Ti6O [P-31m], +2.4% uniaxial strain along [0001]; r2SCAN; volume per atom: 15.4 Å³/atom [observed: unstrained Ti6O (P-31m): volume 15.43 Å³/atom (diffraction)]
CdZn4Te5 [R3m]; Stillinger-Weber (force field); volume per atom: 29.4 Å³/atom
AgInSnS4 [I-4]; r2SCAN; volume per atom: 25.5 Å³/atom
ordered Ti2Se0.5S0.5 [P-6m2]; SOGGA; volume per atom: 16.0 Å³/atom
ordered LiIn0.5Ga0.5Se2 [I-4], +1% uniaxial strain along [001]; r2SCAN; volume per atom: 24.9 Å³/atom
Au3Ag [Pmm2]; PET-OMat-S (machine-learned potential); volume per atom: 17.9 Å³/atom
MgScZr [P3m1]; r2SCAN; volume per atom: 23.7 Å³/atom
Al4NAs3 [Amm2], +1% biaxial strain in the (010) plane; r2SCAN-L; volume per atom: 19.4 Å³/atom
Ca4YScTe6 [C2/m]; MACE-MPA-0 (machine-learned potential); volume per atom: 30.5 Å³/atom
SrPbZnO2ICl [Cm]; r2SCAN; volume per atom: 23.6 Å³/atom
La4BiSbO4 [Cmmm]; r2SCAN; volume per atom: 23.3 Å³/atom
TiRhPt [Imm2]; AM05; volume per atom: 14.5 Å³/atom
ScZnGaAl [Pmmm]; LDA; volume per atom: 15.7 Å³/atom
Mg7Zn [Fm-3m]; r2SCAN+D3(BJ)+SOC; volume per atom: 20.8 Å³/atom
KGeBi [R3m]; r2SCAN; volume per atom: 34.1 Å³/atom
CdMn2SnO6 [R3]; MACE-MPA-0 (machine-learned potential); volume per atom: 12.0 Å³/atom